DFT results

Formula  Symmetry  System  Theory  Remark  Highest zone-center phonon [cm-1]  observed
intermetallic Sc₃NiCu₂  Cmmm  +3% biaxial strain in (001), no Poisson relaxation  PET-OMat-S (machine-learned potential)  without LO-TO splitting  208  -
eta-AuSn₄  Ccce  -  GGA-PBEsol  without LO-TO splitting  140  -
MgNi2Al  P4/mmm  +1.5% uniaxial strain along [110]  HSE12s  without LO-TO splitting  321  -
copper zirconium phosphide (Cu₂ZrP₂)  P3̄m1  -  r²SCAN  without LO-TO splitting  351  -
Cu2SiS3  Cmc21  -2% biaxial strain in the (001) plane  GGA-PBEsol  without LO-TO splitting  561  -
intermetallic CoMn  R3̄m  -  r²SCAN  without LO-TO splitting  281  -
barium strontium mercury antimonide (BaSrHgSb₂)  Cmc2₁  -  r²SCAN  without LO-TO splitting  149  -
indium gallium sulfide (In₅GaS₈)  I4̄  -  PET-OMAD-S (machine-learned potential)  without LO-TO splitting  324  -
LT-TiPtGe  -  +2% [001] uniaxial strain  r²SCAN  without LO-TO splitting  249  -
orthorhombic cadmium stannate  -  -  CHGNet 0.3.0+D3(BJ) (machine-learned potential)  without LO-TO splitting  545  -
Al4P3As  I-42m  -  GFN1-xTB (tight binding)  without LO-TO splitting  392  -
L12 TaRh₃  -  -1.2% [001] uniaxial strain  r²SCAN  without LO-TO splitting  233  -
corundum-type manganese(III) oxide  R3̄c  -  PET-OMat-S (machine-learned potential)  without LO-TO splitting  516  -
cesium rubidium chloride (CsRb₃Cl₈)  Cm  lattice parameters set to CsRb₃Br₈ values  GGA-PBEsol  without LO-TO splitting  326  -
K4SiGeP4  I222  +1% uniaxial strain along [001]  GGA-PBEsol  without LO-TO splitting  444  -
Al₄PAs₂Sb  I4̄2m  +1% [100] uniaxial strain  GGA-PBEsol  without LO-TO splitting  406  -
indium aluminum nitride (InAl₅N₆)  P31m  -  GGA-PBEsol  without LO-TO splitting  755  -
Ti₂SiPTe₂  P4̄m2  -  HSE06+D3(BJ)  without LO-TO splitting  420  -
lutetium indium tin oxide (Lu₂InSn₃O₆)  C2/m  biaxial ε∥ = -1%, (010) plane  r²SCAN  without LO-TO splitting  576  -
niobium tungsten molybdenum carbide (NbWMoC₃)  Amm2  -  PET-MAD-S 1.6 (machine-learned potential)  without LO-TO splitting  586  -
intermetallic AuAgIn  F4̄3m  -  LDA  without LO-TO splitting  160  -
lead diselenide  Pa3̄  +2.4% biaxial strain in (111), no Poisson relaxation  GFN1-xTB (tight binding)  without LO-TO splitting  290  -
ScAlN2  R-3m  at 5 GPa  GGA-PBEsol  without LO-TO splitting  698  -
boron nitride  P6̄m2  -4.5% strain along [11̄00], no Poisson relaxation  rev-vdW-DF2  without LO-TO splitting  1493  unstrained BN (hexagonal, AA' stacking, P63/mmc): highest zone-centre phonon = 1366 cm⁻¹ (Raman spectroscopy)
intermetallic CrNi₄  I4/m  lattice parameters set to MoNi₄ values  r²SCAN  without LO-TO splitting  246  -
Pb₂Mg₂S₃Se  R3̄m  -  PET-OMAD-S (machine-learned potential)  without LO-TO splitting  323  -
Ti2Ag  I4/mmm  -1.5% uniaxial strain along [001]  AM05  without LO-TO splitting  300  -
thallium(III) phosphate  Cmcm  -  r²SCAN  without LO-TO splitting  1078  -
GaGePb  R3̄m  -  GGA-PBEsol  without LO-TO splitting  261  -
hafnium zirconium molybdenum silicide (HfZrMo₂Si₂)  Cm  -  GGA-PBEsol  without LO-TO splitting  415  -
cobalt platinum oxide (CoPt₃O₆)  Cmmm  at 8 gigapascals  r²SCAN  not the ground state; without LO-TO splitting  772  -
strontium calcium titanium oxide (SrCaTi₂O₆)  Imm2  -  r²SCAN  without LO-TO splitting  829  -